First-principles data

Task: estimate the PBEsol, with HSE06's band energies result for chalcopyrite-type CuPN₂.
Answer: acoustic-mode share of the resistance to electron transport, to the nearest 5 percent 5 %, electron momentum relaxation time 160 fs, electron mobility μe along the most favorable axis, from full electron–phonon matrix elements 750 cm2/V·s, absolute value of the Seebeck coefficient S at n = 10¹⁸ cm⁻³ (n-type, same model) 320 μV/K, electron density-of-states effective mass (HSE06) 0.39 mₑ and μn in the basal plane of a hexagonal, trigonal or tetragonal structure 750 cm2/V·s

Q: What does r2SCAN+rVV10 give for AgAlSiSe₄ [I4̄]?
A: The bulk elastic modulus is 39 GPa.

Q: What does HSE06, on the structure from r2SCAN+U give for langasite-type Sr₃Fe₃TaSi₂O₁₄?
A: The optical dielectric constant is 3.49.

Q: What does r2SCAN meta-GGA give for Mn₃Si [Pm3̄n]?
A: The V/N is 12.7 A^3/atom.
Experiment gives Mn3Si (Fm-3m) a volume of 11.67 Å³/atom (diffraction).